{"compound": "Li2TaNbO6", "space_group": "R3", "system": "superlattice period 2 + 2", "method": "PET-MAD-S 1.6 (machine-learned potential)", "volume [Å³ per atom]": 10.5}
{"compound": "AgGaTe2", "space_group": "P3m1", "method": "GGA-PBEsol", "volume [Å³ per atom]": 30.3, "experiment": "AgGaTe2 (I-42d): volume = 29.51 Å³/atom (diffraction)"}
{"compound": "BaSrTi2O6", "space_group": "P4/mmm", "system": "2 + 2 superlattice", "method": "PET-OMat-S (machine-learned potential)", "volume [Å³ per atom]": 12.7}
{"compound": "NbMoNi6", "space_group": "Pmm2", "system": "superlattice period 1 + 1", "method": "SCAN", "volume [Å³ per atom]": 11.7}